Ca2CdAs2 (Cm): calculated and measured properties

### Band gap
| source | value | notes |
|---|---|---|
| r2SCAN meta-GGA | 1.16 eV | calculated |
| HSE06 hybrid DFT | 1.38 eV | calculated |
| r²SCAN+rVV10 | 1.16 eV | calculated |
| G0W0 with spin-orbit coupling | 1.60 eV | calculated |
| measured | 1.0 eV | UV/vis absorption |

### Volume
| source | value | notes |
|---|---|---|
| r2SCAN meta-GGA | 25.04 Å³/atom | calculated |
| r²SCAN+rVV10 | 24.66 Å³/atom | calculated |
| measured | 25.00 Å³/atom | 296 K, diffraction |